Computed values

zircon-type ScVO<sub>4</sub> (space group I4<sub>1</sub>/amd) by LDA -> mean atomic volume 11.2 A^3/atom [expt.: volume = 11.72 Å³/atom (diffraction)]
TaAlW<sub>6</sub> (space group P4/mmm) by MACE-MPA-0 (machine-learned potential) -> mean atomic volume 16.1 A^3/atom
RbYS<sub>2</sub> (space group P6<sub>3</sub>/mmc), +2.25% (10-10) biaxial strain by PET-OMat-S (machine-learned potential) -> mean atomic volume 28.5 A^3/atom [expt.: unstrained RbYS2 (R-3m): volume = 26.95 Å³/atom (302 K, diffraction)]
InAl<sub>3</sub>N<sub>4</sub> (space group Pmm2) by HISS -> mean atomic volume 11.3 A^3/atom